Computed values

formula, symmetry, measured, theory, result
monoclinic CaPdO3, No. 11, -, DFT-HSE06, calculated least direct gap 2.26 eV; calculated band gap with spin-orbit coupling 1.77 eV
tetragonal NpOCl3, No. 136, -, DFT-HSE06, calculated least direct gap 2.67 eV
monoclinic CrRe2O8, No. 12, -, DFT-HSE06, calculated least direct gap 1.18 eV; calculated band gap with spin-orbit coupling 1.06 eV
monoclinic YAgSnTe3, No. 11, -, DFT-HSE06, calculated least direct gap 1.58 eV; calculated band gap with spin-orbit coupling 1.18 eV; calculated least direct gap with spin-orbit coupling 1.40 eV
triclinic C9H7I2Mo, No. 2, -, DFT-HSE06, calculated least direct gap 2.19 eV; calculated band gap with spin-orbit coupling 2.01 eV; calculated least direct gap with spin-orbit coupling 2.16 eV
rhombohedral PbSnTe2, No. 160, -, DFT-HSE06, calculated least direct gap 1.25 eV; calculated band gap with spin-orbit coupling 0.17 eV; calculated least direct gap with spin-orbit coupling 0.54 eV
orthorhombic BaCrO4, No. 63, BaCrO4 (Pnma): band gap 2.63 eV, DFT-r2SCAN, calculated least direct gap 2.94 eV
rhombohedral La2MgHfO6, No. 148, -, DFT-r2SCAN, calculated least direct gap 5.00 eV; calculated band gap with spin-orbit coupling 4.84 eV
monoclinic MgSc2F8, No. 12, -, DFT-r2SCAN, calculated least direct gap 7.02 eV
monoclinic Ba2GeO2Te2, No. 11, -, DFT-HSE06, calculated least direct gap 1.69 eV; calculated band gap with spin-orbit coupling 1.51 eV; calculated least direct gap with spin-orbit coupling 1.60 eV
rhombohedral Rb2Zn(SeO3)2, No. 166, -, DFT-HSE06, calculated least direct gap 6.07 eV; calculated band gap with spin-orbit coupling 5.87 eV
trigonal TlGaUCl6, No. 163, -, DFT-HSE06, calculated least direct gap 2.76 eV
Sr3NiP2, Pnma, -, r²SCAN+rVV10, calculated least direct gap 0.08 eV
tetragonal Ba2LaNbO6, No. 87, -, DFT-r2SCAN, calculated least direct gap 3.72 eV
monoclinic Ni(C2H8N2)(C2O4), No. 12, -, DFT-HSE06, calculated least direct gap 4.11 eV
Cd2P3Cl, C2/c, band gap 1.87 eV (powder), DFT-HSE06, calculated least direct gap 2.36 eV; calculated band gap with spin-orbit coupling 1.90 eV